crystal & space group & method & result & expt. \\
\hline
BaZn2As2 & P-3m1 & DFT-r2SCAN & electron mass (in the ab plane) 0.096 m_e; electron mass (along c) 10 m_e & - \\
BaMg$_{3}$Zn$_{2}$ & P6/mmm & DFT-r2SCAN & mean Bader charge (Ba) 1.10 e; mean Bader charge (Mg) 1.07 e; mean Bader charge (Zn) -2.15 e & - \\
Hf$_{4}$ZnInC$_{2}$ & P$\bar{6}$m2 & DFT-r2SCAN & bulk modulus 136 GPa & - \\
Sr$_{4}$Cu$_{3}$Mn$_{2}$O$_{4}$S$_{4}$ & Ibam & DFT-r2SCAN & elastic constant (C11) 201 GPa; elastic constant (C12) 63.5 GPa; elastic constant (C13) 59.2 GPa; elastic constant (C22) 200 GPa; elastic constant (C23) 59.2 GPa; elastic constant (C33) 108 GPa & - \\
C8H6Cl2CuN2 & C2/m & r²SCAN+rVV10 & bulk over shear modulus 2.46; longitudinal sound speed 4.02 km/s; transverse sound speed 2.07 km/s; mean sound speed 2.31 km/s; Debye temperature 312 K; minimum lattice thermal conductivity 0.93 W/(m K) & - \\
Ca$_{2}$MgPt$_{4}$Ga$_{3}$ & P$\bar{4}$m2 & DFT-r2SCAN & interband ε2 (3 eV) 7.8; interband ε2 (5 eV) 5.6 & - \\
Sr$_{3}$MgMn$_{2}$O$_{7}$ & Pmm2 & r²SCAN+U & elastic constant (C11) 195 GPa; elastic constant (C12) 84.5 GPa; elastic constant (C13) 71.2 GPa; elastic constant (C22) 258 GPa; elastic constant (C23) 69.9 GPa; elastic constant (C33) 202 GPa & - \\
Ta$_{6}$MnGa$_{2}$ & P$\bar{6}$2m & DFT-r2SCAN & calculated band gap 0.00 eV & - \\
Ti$_{4}$MnBi$_{2}$ & I4/mcm & DFT-r2SCAN & calculated band gap 0.00 eV & band gap = 0 eV (a metal, no gap) \\
RbBaF$_{6}$ & Pm$\bar{3}$ & DFT-r2SCAN & field gradient Vzz (Rb) 0.00 ×10²¹ V/m²; field gradient Vzz (Ba) 0.00 ×10²¹ V/m²; field gradient Vzz (F) 25.3 ×10²¹ V/m²; field gradient's asymmetry (F) 0.08 & - \\
AlCr$_{5}$S$_{8}$ & F$\bar{4}$3m & r²SCAN shifted to the HSE06 gap & refractive index at long wavelengths 3.23; electronic permittivity 10.4; refractive index at 589 nm 3.22; onset of direct absorption at 1 per μm 1.48 eV; calculated onset above band gap 0.34 eV; onset of direct absorption at 10 per μm 1.56 eV & - \\
Y$_{2}$TeS$_{2}$ & P$\bar{3}$m1 & r²SCAN+rVV10 & bulk over shear modulus 2.56; longitudinal sound speed 4.69 km/s; transverse sound speed 2.38 km/s; mean sound speed 2.67 km/s; Debye temperature 267 K; minimum lattice thermal conductivity 0.59 W/(m K) & - \\
ErIrSn & P$\bar{6}$2m & DFT-r2SCAN & nearest neighbours (Ir–Sn) 2.74 Å; nearest neighbours (Er–Ir) 2.97 Å & - \\
Ag2CoPdF6 & P-1 & r²SCAN+U & elastic constant (C44) 17.8 GPa; elastic constant (C55) 28.7 GPa; elastic constant (C66) 21.0 GPa; elastic constant (C14) -9.8 GPa; elastic constant (C15) -24.2 GPa; elastic constant (C16) 10.3 GPa & - \\
KSeF5 & Pnma & DFT-r2SCAN & electron mass (along a) 0.85 m_e; electron mass (along b) 1.3 m_e; electron mass (along c) 1.7 m_e & - \\
AgCu$_{2}$MnS$_{4}$ & I$\bar{4}$2m & DFT-r2SCAN & states at the Fermi level 0.47 per eV per atom & - \\
RhIrZn$_{2}$ & Fm$\bar{3}$m & DFT-r2SCAN & colour CIELAB (L*) 73; colour CIELAB (a*) 1; colour CIELAB (b*) -4; colour CIELAB (C*) 4 & - \\
BaPd$_{6}$Sn$_{4}$ & P$\bar{6}$m2 & DFT-r2SCAN & states at Fermi level with spin-orbit coupling 0.43 per eV per atom & - \\
Ga$_{3}$AlN$_{4}$ & Cm & r²SCAN+SOC & valence spin splitting 0.00 meV; valence spin splitting coefficient α 0.05 eV Å; conduction spin splitting 0.00 meV & - \\
Ta$_{2}$NbSe$_{6}$ & C2/m & r²SCAN+rVV10 & states at the Fermi level per eV per atom of its element (Ta 5d) 0.70; states at the Fermi level per eV per atom of its element (Nb 4d) 1.15; states at the Fermi level per eV per atom of its element (Se 4p) 0.17 & - \\
RaCo$_{3}$V$_{2}$O$_{8}$(OH)$_{2}$ & R$\bar{3}$m & r²SCAN+U & mean electron mass 4.40 m_e & - \\
Ag$_{7}$SbSe$_{6}$ & R3 & DFT-HSE06 & calculated band gap with spin-orbit coupling 0.00 eV & - \\
BaSrPd$_{2}$ & Amm2 & DFT-r2SCAN & elastic constant (C44) 18.3 GPa; elastic constant (C55) 23.4 GPa; elastic constant (C66) 19.5 GPa & - \\
C$_{10}$H$_{12}$O$_{3}$N$_{2}$ & P1 & r²SCAN+rVV10 & shear modulus 7.7 GPa; Young's modulus 19.0 GPa; Poisson ratio 0.24; density 1.31 g/cm³; hydrostatic bulk modulus 10.8 GPa; universal anisotropy index 1.5 & - \\